[HSEsol] orthorhombic ZnSb [Pbca]: aggregate shear modulus = 36.7 GPa, isotropic modulus of elasticity E = 91.4 GPa, polycrystalline Poisson's ratio ν = 0.244, elastic tensor component C11 = 108 GPa, elastic tensor component C12 = 35.1 GPa, elastic tensor component C13 = 34.7 GPa; vs experiment: shear modulus 30.6 GPa (polycrystal, 295 K, from ultrasonic speeds and density), Young's modulus 80.6 GPa (single crystal, 300 K, Hill average of ultrasonic elastic constants), Poisson's ratio 0.253 (single crystal, 300 K, Hill average of ultrasonic elastic constants)
[HSE06] rock-salt europium telluride: aggregate shear modulus = 22.9 GPa, isotropic modulus of elasticity E = 56.3 GPa, polycrystalline Poisson's ratio ν = 0.228, elastic tensor component C11 = 85.0 GPa, elastic tensor component C12 = 9.2 GPa, elastic tensor component C13 = 9.2 GPa; vs experiment: C11 93.6 GPa (77.6 K), C12 6.7 GPa (single crystal, 77.6 K, ultrasonic velocities)